First-principles data

crystal, space group, system, functional, result, experimental value
hexagonal vanadium disilicide, -, -, r²SCAN+rVV10, bulk modulus 191 GPa, "bulk modulus 167.2 GPa (single crystal, Hill average of measured single-crystal elastic constants)"
hexagonal Mn5Si3, P63/mcm, (10-12) surface, r2SCAN, work function 4.38 eV, -
ordered TiSn0.25Si0.75, P21/m, -, "r²SCAN, quasi-harmonic to first order", mean linear thermal expansion at 300 K by r2SCAN 9.2 10⁻⁶/K; mean linear thermal expansion from 300 to 1000 K by r2SCAN 10.23 10⁻⁶/K; mean Grüneisen parameter at 300 K by r2SCAN 1.60; thermal pressure coefficient at 300 K by r2SCAN 3.61 MPa/K, -
Hf2ZnN(10-11) surface, P63/mmc, -, r2SCAN, surface energy 1.76 J/m², -